Computed values

Compound, Symmetry, System, Method, Result, expt.
orthorhombic Ca4P2Se, Pnma, -, r²SCAN, net spin moment 0.0 μ_B/atom, -
hexagonal In2YN3, P6_3/mcm, -, r²SCAN, net spin moment 0.0 μ_B/atom, -
monoclinic MgAgLaSe3, C2/m, -, r²SCAN, average volume per atom 24 Å³/atom, -
SrPtAs2O5, Cm, -, r²SCAN, net spin moment 0.0 μ_B/atom, -
T′-CuNd2O4, -, -, r2SCAN+U, average volume per atom 14 Å³/atom, "volume = 13.45 Å³/atom (20 K, diffraction)"
rhombohedral Nb2ScC2, R-3m, -, GGA-PBEsol, volumetric mass density 6.41 g cm⁻³; energy relative to competing phases 67 meV atom⁻¹; density of states at the Fermi energy 0.73 per eV per atom, -
rhombohedral AlFeO3, R3c, -, r2SCAN+U, net spin moment 0.0 μ_B/atom, "AlFeO3 (orthorhombic, Pna21): saturation moment per atom = 0.08 μB (powder, approximate, spontaneous magnetization per Fe)"
cubic InTiCo2, Fm-3m, (100) surface plane, r²SCAN, specific surface energy 2.4 J/m^2, -
NiZrWN4, Cmcm, -, r²SCAN, ΔEf -0.7 eV/atom, -
monoclinic Nb2HfO5, P2_1/c, -, r²SCAN, net spin moment 0.0 μ_B/atom, -
monoclinic WPtSe4, P2_1/m, -, r2SCAN+rVV10, average volume per atom 21 Å³/atom, -
ThFe2SnC, Cmcm, -, r²SCAN, maximum on-site magnetic moment 2.29 μB; magnetic polarization J 0.00 T; Fermi-level spin polarization magnitude 0.00 %; energetic preference for ferromagnetism over the lowest-lying alternative ordering -207 meV per magnetic atom, -